Computed values

Within rev-vdW-DF2, orthorhombic PtLi<sub>2</sub>O<sub>2</sub> in Immm is found to have a theoretical energy band gap of 1.50 eV.
tetragonal NiFeMn<sub>2</sub> in P4/mmm was studied in MEAM (force field) (remark: without LO-TO splitting), where its highest phonon wavenumber at q = 0 (without LO–TO splitting) equals 303 cm^-1.
Within DFT (PBE), cubic MgO in Fm-3m is found to have an ε(0) of 10.7. In experiments on it, the static permittivity is 9.7 (halite).
Within DFT (PBEsol), tetragonal AlZr<sub>2</sub> in I4/mcm (+0.8% biaxial strain in the (001) plane) is found to have a DOS near E<sub>F</sub> (about ±0.2 eV) of 1.091 states/eV per atom, an elastic strain energy of 0.883 meV per atom and a mean in-plane stress σ<sub>∥</sub> (positive = tensile) of 0.856 GPa.
Within r2SCAN meta-GGA, cubic Ag<sub>2</sub>SeBr<sub>6</sub> in Fm-3m is found to have an E<sub>form</sub> of -0.16 eV/atom.
Within DFT (PBEsol), monoclinic Ni<sub>6</sub>PtCoSi<sub>8</sub> in Pm is found to have a volume per atom of 12.2 Å³/atom.
Within r2SCAN meta-GGA, tetragonal NbZr<sub>2</sub>AlO<sub>8</sub> in I-4 (-2% uniaxial strain along [001]) (remark: doubtful) is found to have a hole conductivity effective mass (directional harmonic mean) of 1.774 m0.
trigonal GeSi<sub>2</sub> in P-3m1 (+1.2% uniaxial strain along [1-100]) was studied in Tersoff (force field) (remark: without LO-TO splitting), where its highest phonon wavenumber at q = 0 (without LO–TO splitting) equals 517 cm^-1.
Within DFT (PBEsol), monoclinic GeSi<sub>2</sub>O<sub>6</sub> in C2 (+1% uniaxial strain along [001]) is found to have a unit cell dimension a of 8.633 Å, a b-axis lattice constant of 4.918 Å, a cell length c of 5.560 Å, a volumetric mass density of 3.163 g/cm3, an average nearest-neighbor distance of 1.639 Å and a minimum first-shell distance around Ge of 1.742 Å.
Within SevenNet-0 (machine-learned potential), MgZnO2 in Cm (Cm order with 44% unlike pairs) is found to have an E<sub>form</sub> of -2.07 eV/atom.
YLuO3 in R-3c was studied in DFT (PBE), where its volumetric mass density equals 7.483 g/cm3, its average nearest-neighbor distance equals 2.169 Å, its unit cell dimension a equals 5.804 Å, its cell length c equals 14.24 Å and its average of the 6 shortest interatomic distances from the Lu site equals 2.181 Å.
Within PET-OMAD-S (machine-learned potential), LiPtGa2 in Fm-3m is found to have a volume per atom of 14.1 Å³/atom. Measurements on LiPtGa2 (Fm-3m) find a volume of 13.87 Å³/atom (diffraction).
Within MS2, tetragonal Hf<sub>2</sub>CsP<sub>2</sub> in I4/mmm is found to have a DOS near E<sub>F</sub> (about ±0.2 eV) of 0.465 states/eV per atom.
monoclinic Fe<sub>3</sub>MnB<sub>4</sub> in Pm (-1% biaxial strain in the (001) plane) was studied in DFT (PBEsol), where its DOS near E<sub>F</sub> (about ±0.2 eV) equals 0.612 states/eV per atom, its DOS spin polarization near E<sub>F</sub> equals -68.51 %, its maximum site-projected spin moment equals 1.584 Bohr magnetons, its elastic strain energy equals 2.518 meV per atom and its mean in-plane stress σ<sub>∥</sub> (positive = tensile) equals -4.901 GPa.
Within r2SCAN+D3(BJ), distorted 1T-NbTe<sub>2</sub> (-0.8% biaxial strain in the (001) plane) is found to have a volume per atom of 26.0 Å³/atom. As measured, unstrained NbTe2 (C2/m) has a volume of 26.20 Å³/atom (diffraction).
lithium niobite (NbLiO<sub>2</sub>) (+1% biaxial strain in the (11-20) plane) was studied in DFT (PBEsol) (remark: without LO-TO splitting), where its highest phonon wavenumber at q = 0 (without LO–TO splitting) equals 696 cm^-1.
Within AM05, tetragonal VNbN<sub>2</sub> in P4/mmm is found to have a DOS near E<sub>F</sub> (about ±0.2 eV) of 0.704 states/eV per atom and an average band velocity magnitude at E<sub>F</sub> of 4.893 10⁵ m/s.
Within PET-OMat-S (machine-learned potential), CuAl3 in R-3m is found to have a volume per atom of 15.0 Å³/atom.
monoclinic Ge<sub>2</sub>SiN<sub>4</sub> in Cc (-3% uniaxial strain along [010]) was studied in r2SCAN meta-GGA, where its m<sub>e</sub>* equals 0.32 m0.
Within r2SCAN meta-GGA, monoclinic SnCd<sub>3</sub>Sc<sub>2</sub>O<sub>8</sub> in Cm is found to have an E<sub>form</sub> of -2.20 eV/atom.
monoclinic HfLi<sub>2</sub>O<sub>3</sub> in C2/m was studied in GW (G₀W₀@PBEsol), where its theoretical minimum direct band gap equals 6.724 eV.
Within SevenNet-l3i5 (machine-learned potential), tetragonal NiMnSr<sub>2</sub>O<sub>6</sub> in P4/mmm is found to have a C<sub>44</sub> of 61.07 GPa.
orthorhombic SnPt<sub>2</sub>Si in Pmn2<sub>1</sub> was studied in PET-OMAD-S (machine-learned potential), where its lowest Γ-point phonon frequency excluding acoustic modes (imaginary reported as negative) equals 51.73 cm^-1.
Within GW (G₀W₀@PBE), HfZrS3Se in P3m1 (+2% uniaxial strain along [0001], other dimensions held) is found to have a theoretical energy band gap of 1.08 eV.